Computed values

ordered Sn0.75Si0.25O2 in R-3, No. 148, +3% biaxial strain in the (10-10) plane, other dimensions held
functional: DFT (PBE)
average of the two in-plane principal stresses (tension taken as positive): 12.55 GPa

PtCoPd6 in R-3m
functional: DFT (PBEsol)
ρ: 12.90 g cm⁻³
average nearest-neighbor distance: 2.610 Å
unit-cell parameter a: 4.330 Å
cell parameter along the c axis: 21.22 Å
Pd-site bond length averaged over the 14 nearest neighbours: 2.829 Å

InNbC2 in P63mc, No. 186
functional: PET-OMat-S+D3(BJ) (machine-learned potential)
arithmetic mean of the Voigt and Reuss shear moduli: 39.72 GPa
polycrystalline Young's modulus (Hill): 109.1 GPa
single-crystal elastic constant C11: 227.3 GPa
single-crystal elastic constant C12: 141.5 GPa
single-crystal elastic constant C13: 87.37 GPa
single-crystal elastic constant C33: 212.1 GPa

InGa3Al2Sb6 in Cm, -2.4% uniaxial strain along [010], other dimensions held
functional: DFT (PBEsol)
average nearest-neighbor distance: 2.643 Å
d_min(Sb–first shell): 2.610 Å
longest Sb–X distance (X = first-shell neighbor): 2.775 Å

KLaSn2O6 in P4/mmm, No. 123, at 10 GPa
functional: DFT (PBE)
unit-cell parameter a: 4.010 Å
cell parameter along the c axis: 8.106 Å
ρ: 6.516 g cm⁻³
average nearest-neighbor distance: 2.164 Å
d_min(O–first shell): 1.986 Å
longest O–X distance (X = first-shell neighbor): 2.067 Å

elpasolite cesium sodium indium chloride
functional: HSE06@PBE
calculated minimum vertical band gap: 4.557 eV
measured: optical gap 4.9 eV (powder, UV-vis absorption)

KMgSb in P4/nmm, No. 129
functional: PET-OMat-S (machine-learned potential)
bulk modulus: 22 GPa

zinc-blende AlP in F-43m, +1.5% uniaxial strain along [001], other dimensions held
functional: GW (G₀W₀@PBE)
calculated electronic band gap: 2.26 eV
measured: unstrained AlP (F-43m): band gap 2.45 eV (300 K, indirect absorption edge)

Sc2Se2Te, isolated sheet
functional: DFT (PBE)
conduction-band effective mass: 0.55 m_e

Pd2NiCd in Pmm2, spins ferromagnetic
functional: DFT-LDA
remark: doubtful
DOS near E_F (about ±0.4 eV): 0.941 states/eV per atom
spin polarization P close to the Fermi level: -19.22 %

ordered InP0.75As0.25 in R-3m, No. 166, -0.8% biaxial strain in the (10-10) plane
functional: DFT (PBE)
atomic volume: 22.1 Å3/atom

tetragonal La2CoO4 in I4/mmm, No. 139
functional: DFT (PBEsol)
net spin moment: 0.27 Bohr magnetons per atom